PBEsol gives NaCl-type magnesium selenide (under an applied pressure of 6 GPa) a Hill shear modulus of 54.59 GPa, a VRH Young's modulus of 135.9 GPa, a single-crystal elastic constant C11 of 180.3 GPa, a single-crystal elastic constant C12 of 42.95 GPa and a single-crystal elastic constant C44 of 46.79 GPa.
PET-OMAD-S (machine-learned potential) gives B2 CdSc a Hill shear modulus of 29.81 GPa, a VRH Young's modulus of 78.27 GPa, a single-crystal elastic constant C11 of 84.96 GPa, a single-crystal elastic constant C12 of 62.14 GPa, a single-crystal elastic constant C44 of 55.42 GPa and a Hill-averaged Poisson ratio of 0.313.
PET-OMAD-S (machine-learned potential) gives Ca4OS3 (Pm-3m) a Hill shear modulus of 45.77 GPa, a VRH Young's modulus of 111.8 GPa, a frequency of the highest optical mode at Γ in the computed cell of 299.5 cm^-1, a Hill-averaged Poisson ratio of 0.221, a polycrystalline longitudinal elastic wave velocity v_l of 6.797 km s⁻¹ and a v_t (polycrystal) of 4.069 km s⁻¹.
PET-OMAD-S (machine-learned potential) predicts that antiperovskite CInTi3 (Pm-3m) has a Hill shear modulus of 79.05 GPa, a VRH Young's modulus of 201.1 GPa, a single-crystal elastic constant C11 of 283.4 GPa, a single-crystal elastic constant C12 of 78.39 GPa, a single-crystal elastic constant C44 of 66.37 GPa and a Hill-averaged Poisson ratio of 0.272.
PET-OMat-S (machine-learned potential) gives AgRhRu2 (P3m1) a Hill shear modulus of 92.55 GPa, a VRH Young's modulus of 240.0 GPa, a single-crystal elastic constant C11 of 388.4 GPa, a single-crystal elastic constant C12 of 149.8 GPa, a single-crystal elastic constant C13 of 97.75 GPa and a single-crystal elastic constant C33 of 320.3 GPa.
PBEsol gives rock-salt cesium hydride a Hill shear modulus of 7.54 GPa, a VRH Young's modulus of 18.16 GPa, a single-crystal elastic constant C11 of 26.53 GPa, a single-crystal elastic constant C12 of 2.11 GPa and a single-crystal elastic constant C44 of 5.40 GPa.
PBEsol predicts that ordered Si0.5Ge0.25Sn0.25 (P-4m2) (-2% biaxial strain parallel to (001)) has a Hill shear modulus of 46.22 GPa, a VRH Young's modulus of 115.6 GPa, a single-crystal elastic constant C11 of 150.0 GPa, a single-crystal elastic constant C12 of 28.21 GPa, a single-crystal elastic constant C13 of 52.09 GPa and a single-crystal elastic constant C33 of 131.6 GPa.
PBEsol gives B3 beryllium selenide a Hill shear modulus of 53.80 GPa, a VRH Young's modulus of 131.8 GPa, a single-crystal elastic constant C11 of 131.6 GPa, a single-crystal elastic constant C12 of 54.29 GPa and a single-crystal elastic constant C44 of 67.12 GPa.
PBEsol predicts that stannite copper zinc germanium selenide (I-42m) has a Hill shear modulus of 28.46 GPa, a VRH Young's modulus of 75.15 GPa, a single-crystal elastic constant C11 of 93.11 GPa, a single-crystal elastic constant C12 of 57.11 GPa, a single-crystal elastic constant C13 of 58.36 GPa and a single-crystal elastic constant C33 of 92.76 GPa.
PBEsol gives wurtzite aluminum nitride (P63mc) (-0.5% biaxial strain parallel to (0001)) a Hill shear modulus of 119.9 GPa, a VRH Young's modulus of 301.6 GPa, a single-crystal elastic constant C11 of 388.8 GPa, a single-crystal elastic constant C12 of 144.5 GPa and a single-crystal elastic constant C13 of 109.1 GPa. Experiment gives unstrained AlN (P63mc) a shear modulus of 127 GPa (typical polycrystalline ceramic, density 3.23 g/cm3), a Young's modulus of 340 GPa, a C11 of 410 GPa and a C13 of 99 GPa. Experiment gives unstrained AlN (wurtzite, P63mc) a C12 of 145 GPa.
PET-OMAD-S (machine-learned potential) gives LaNi2Si2 (I4/mmm) a Hill shear modulus of 58.04 GPa, a VRH Young's modulus of 149.6 GPa, a single-crystal elastic constant C11 of 205.2 GPa, a single-crystal elastic constant C12 of 74.71 GPa, a single-crystal elastic constant C13 of 89.69 GPa and a single-crystal elastic constant C33 of 150.6 GPa.
PBEsol predicts that GaAlN2 (P4/mmm) has a Hill shear modulus of 183.2 GPa, a VRH Young's modulus of 441.4 GPa, a single-crystal elastic constant C11 of 544.0 GPa, a single-crystal elastic constant C12 of 29.60 GPa and a single-crystal elastic constant C13 of 173.7 GPa.
PET-OMAD-S (machine-learned potential) predicts that KCdBi (P4/nmm) has a Hill shear modulus of 11.51 GPa, a VRH Young's modulus of 29.07 GPa, a single-crystal elastic constant C11 of 44.65 GPa, a single-crystal elastic constant C12 of 11.80 GPa, a single-crystal elastic constant C13 of 11.56 GPa and a single-crystal elastic constant C33 of 28.72 GPa.
PET-OMAD-S (machine-learned potential) gives CuIr3 (Pm-3m) a Hill shear modulus of 117.9 GPa, a VRH Young's modulus of 312.3 GPa, a frequency of the highest optical mode at Γ in the computed cell of 198.8 cm^-1, an alloy formation energy referenced to the Fm-3m phases of iridium and copper of 198.0 meV/atom, a Hill-averaged Poisson ratio of 0.325 and a polycrystalline longitudinal elastic wave velocity v_l of 4.813 km s⁻¹.
GFN1-xTB (tight binding) gives Ti3NbN4 (Pm-3m) a Hill shear modulus of 116.2 GPa, a VRH Young's modulus of 302.4 GPa, a single-crystal elastic constant C11 of 426.0 GPa, a single-crystal elastic constant C12 of 166.7 GPa, a single-crystal elastic constant C44 of 108.1 GPa and a Hill-averaged Poisson ratio of 0.301.
PET-OMAD-S (machine-learned potential) gives barium trisulfide (P-421m) a Hill shear modulus of 23.77 GPa, a VRH Young's modulus of 59.55 GPa, a single-crystal elastic constant C11 of 63.48 GPa, a single-crystal elastic constant C12 of 38.24 GPa, a single-crystal elastic constant C13 of 23.21 GPa and a single-crystal elastic constant C33 of 65.77 GPa.
PET-OMAD-S (machine-learned potential) predicts that Ba2AsCl (R-3m) has a Hill shear modulus of 15.66 GPa, a VRH Young's modulus of 39.27 GPa, a single-crystal elastic constant C11 of 51.60 GPa, a single-crystal elastic constant C12 of 18.17 GPa, a single-crystal elastic constant C13 of 17.28 GPa and a single-crystal elastic constant C33 of 34.71 GPa.
PBE+D3(BJ) predicts that 2H-SnS2 (P-3m1) has a Hill shear modulus of 23.23 GPa, a VRH Young's modulus of 57.27 GPa, a single-crystal elastic constant C11 of 126.4 GPa, a single-crystal elastic constant C12 of 32.85 GPa and a single-crystal elastic constant C13 of 13.68 GPa.
PBEsol gives BeTe (F-43m) (at 2 GPa) a Hill shear modulus of 42.93 GPa, a VRH Young's modulus of 106.7 GPa, a single-crystal elastic constant C11 of 110.3 GPa, a single-crystal elastic constant C12 of 48.28 GPa and a single-crystal elastic constant C44 of 53.35 GPa. In experiments on BeTe (F-43m), the C11 is 89 GPa (film, Raman frequencies of folded acoustic phonons).
PET-OMAD-S (machine-learned potential) gives CuS2 (Pa-3) a Hill shear modulus of 29.89 GPa, a VRH Young's modulus of 80.91 GPa, a single-crystal elastic constant C11 of 117.0 GPa, a single-crystal elastic constant C12 of 79.69 GPa, a single-crystal elastic constant C44 of 40.97 GPa and a Hill-averaged Poisson ratio of 0.354.
PBEsol predicts that rock-salt strontium selenide (Fm-3m) (shear strain of +6.75% between the [001] and [110] directions) has a Hill shear modulus of 29.01 GPa, a VRH Young's modulus of 71.76 GPa, an energy relative to the unstrained structure of 9.060 meV/atom, a shearing stress of 1.447 GPa and a Hill-averaged Poisson ratio of 0.237.
PET-OMAD-S (machine-learned potential) gives L12 Cu3Pd (Pm-3m) a Hill shear modulus of 55.69 GPa, a VRH Young's modulus of 150.2 GPa, a single-crystal elastic constant C11 of 203.0 GPa, a single-crystal elastic constant C12 of 145.9 GPa, a single-crystal elastic constant C44 of 86.85 GPa and a Hill-averaged Poisson ratio of 0.348.
SevenNet-0 (machine-learned potential) predicts that AlCuNi (P3m1) has a Hill shear modulus of 43.86 GPa, a VRH Young's modulus of 119.6 GPa, a single-crystal elastic constant C11 of 202.8 GPa, a single-crystal elastic constant C12 of 110.2 GPa, a single-crystal elastic constant C13 of 108.8 GPa and a single-crystal elastic constant C33 of 265.0 GPa.
PBEsol gives zinc-blende gallium arsenide (F-43m) (+1.2% biaxial strain parallel to (001)) a Hill shear modulus of 42.38 GPa, a VRH Young's modulus of 104.5 GPa, an energy relative to the unstrained structure of 2.234 meV/atom, an average of the two in-plane principal stresses (tension taken as positive) of 1.312 GPa and a Hill-averaged Poisson ratio of 0.233. In experiments on unstrained GaAs (F-43m), the shear modulus is 46.6 GPa and the Young's modulus is 117 GPa. In experiments on unstrained GaAs (sphalerite, F-43m), the Poisson's ratio is 0.29.